Computed values

When ordered Hf0.5Zr0.5 (11-20) (P-6m2, #187) (film thickness 4.8 Å) is calculated with DFT-PBEsol, the computed band-gap energy is 0.00 eV.
We ran DFT-PBEsol on SnSi2Ge3 (100) (I-4m2, #119) (6.1-Å-thick slab passivated with hydrogen) and found that its ionization energy is 4.47 eV.
We ran DFT-PBE on a free-standing 2D crystal of rhombohedral GeSe (R3m, #160) (3-layer slab) (remark: doubtful) and found that its work function Φ is 3.60 eV. Experiment gives GeSe (Pnma) a work function of 5.27 eV (photoemission).
We ran DFT-PBE on PtBi2 (I4/mmm, #139) and found that its Debye temperature from elastic wave velocities is 116.4 K. Measurements on PtBi2 (cubic beta phase, Pa-3) find a Debye temperature of 199 K (single crystal, calorimetric, relaxation calorimetry).
We ran Stillinger-Weber (force field) on Zn3Hg3S4Se2 (P1) and found that its B_0 is 75 GPa.
We ran PBE0@PBE on ordered AlSb0.75As0.25 (P-43m, #215) and found that its computed band-gap energy is 1.96 eV.
We ran DFT-PBE on CuAl4 (I4/mmm, #139) (remark: doubtful) and found that its D(E) averaged from about 0.4 eV below to about 0.4 eV above E_F is 0.324 states/eV per atom.
When Ti5C2N3 (100) (C2/m, #12) (film thickness 13.4 Å) is calculated with optB88-vdW, the work function Φ is 3.50 eV.